cubic BaSnO₃ by HSE06 => computed Eg (direct) 2.95 eV; vs experimental value: smallest direct gap = 3.5 eV (cubic perovskite, approximate)
Nb-Mo compound Nb₇Mo₅ (Cmmm, orthorhombic) by r²SCAN => formation energy from the elements -0.08 eV/atom
titanium tantalum selenide (TiTaSe) (P4/nmm, tetragonal), gap: HSE06, wavelength: 365, period: 100, width: 30, height: 150 by an index that was given by hand (remark: with an index that was given by hand) => wire-grid extinction ratio (ER) at λ = 365 nm 27.5 dB, pass-axis transmittance of the wire grid at 365 nm 66 %, refractive index n of the film at 365 nm 2.35, extinction coefficient κ of the film at a wavelength of 365 nm 2.55
SrLaTa₂O₃N₃ (R32, rhombohedral), (011̄5) face by r²SCAN => ionization potential 5.18 eV
Y₅AsS₄ (Immm, orthorhombic) by r²SCAN => K0 95 GPa
hafnium tin arsenide (Hf₆Sn₂As) (P6̄2m, hexagonal) by r²SCAN => formation energy from the elements -0.59 eV/atom
low-temperature Co₃Sn₂ by r²SCAN => average volume per atom 15.3 Å3/atom
Sc2SiCl2 (R-3m) by HSE06 => computed band gap 0.00 eV
wurtz-kesterite Li₂ZnSnS₄ by at 1550 nm, r²SCAN carried to HSE06's gap by Miller's rule => highest phase-matchable effective SHG coefficient at 1550 nm 3.76 pm/V, maximum SHG coefficient d for all-parallel polarizations at 1550 nm 10.29 pm/V, d_powder(1550 nm) 5.15 pm/V, phase-matched figure of merit d_eff²/n³ at 1550 nm 1.51 pm²/V²
Cs6PbSe4 (P63mc), (0001) surface by r²SCAN+rVV10 => surface energy 0.28 J/m2
Ni4InSb (Cmcm) by r²SCAN => K0 154 GPa
barium iridium oxide (Ba₃IrO₅) (Immm, orthorhombic) by r²SCAN (remark: the magnetic order is undecided) => maximum local magnetic moment 0.25 μB, saturation magnetisation μ_0M_s 0.04 T, magnitude of the spin polarization at the Fermi level 16 %, energy by which FM order is favored over the best competing order 0.0 meV per magnetic atom
V4AlC3 MAX phase (P63/mmc) by r²SCAN, from the Fermi surface => average plasma frequency ωp 2.52 eV
orthorhombic GeS by HSE06 => computed Eg (direct) 1.79 eV; vs experimental value: smallest direct gap = 1.6 eV (single crystal, room-temperature absorption)
BiSbO₅ (P2₁2₁2₁, orthorhombic) by r²SCAN => net spin moment 0.00 Bohr magnetons per atom
Na₂PbP₂O₇ (P1̄, triclinic) by HSE06+D3 => average volume per atom 12.8 Å3/atom; vs experimental value: volume = 13.46 Å³/atom (diffraction)